C12H20N2O6 (P-1): calculated and measured properties

Volume: calculated: r²SCAN+rVV10 8.03 Å³/atom | measured: 8.61 Å³/atom (120 K, diffraction)